Simulation summary

With DFT (r2SCAN), we obtain for LiZnVO4 [Pc] a ΔEf of -2.29 eV/atom.
Calculations on cubic Tl4I3Br [Pm-3m] with HSE06+D3 yield a ΔEf of -0.70 eV/atom.
Calculations on monoclinic AgPbMgF5 [C2/c] with DFT (r2SCAN) yield a ΔEf of -2.69 eV/atom.
Calculations on demicheleite-(Cl) (BiSCl) with rev-vdW-DF2 yield a ΔEf of -0.77 eV/atom. In experiments on it, the formation enthalpy is -208 kJ/mol (give or take 0.023, at 298 K, from decomposition pressures).
With DFT-PBEsol, we obtain for orthorhombic BaTaO2N [Pmc21] a ΔEf of -2.48 eV/atom.
Calculations on tetragonal Li2Mg2In [P4/mbm] with DFT (r2SCAN) yield a ΔEf of -0.10 eV/atom.
With DFT (r2SCAN), we obtain for hexagonal Zr3Nb2Si3C [P63/mcm] a ΔEf of -0.94 eV/atom.
Calculations on tetragonal HgCdSiTe4 [P-421m] with DFT (r2SCAN) yield a ΔEf of -0.26 eV/atom.
With r²SCAN+rVV10, we obtain for hexagonal SrAu2Al [P63/mmc] a ΔEf of -0.66 eV/atom.
Calculations on monoclinic PbPd(CN)4 [P2/c] with r²SCAN+rVV10 yield a ΔEf of 0.32 eV/atom.
With DFT-PBEsol, we obtain for HfBi [P4/nmm] a ΔEf of -0.23 eV/atom.
Calculations on hexagonal AgHg(CO3)F [P-6] with DFT (r2SCAN) yield a ΔEf of -1.00 eV/atom.
Calculations on cubic NaCaAu4 [F-43m] with DFT (r2SCAN) yield a ΔEf of -0.55 eV/atom.
Calculations on rhombohedral Ba2NbSbO6 [R3] with r²SCAN+rVV10 yield a ΔEf of -2.74 eV/atom.
Calculations on rhombohedral RbCu2Si [R-3m] with DFT-PBEsol yield a ΔEf of -0.03 eV/atom.
With r²SCAN+rVV10, we obtain for trigonal CsScSn2O6 [P-31m] a ΔEf of -2.35 eV/atom.